compound	symmetry	system	experiment	theory	volume [Å³/atom]
SrO	P63/mmc	started as P63/mmc	SrO (Fm-3m): volume = 17.19 Å³/atom (298 K, diffraction)	PBE+D4	17.3
Cu4Cd4AsP3	P-43m	-	-	r2SCAN	18.3
TaNbCN	Pm	-1.5% uniaxial strain along [100]	-	PBE	13.6
Al2Ga3InP6	#8	-	-	r2SCAN	21.2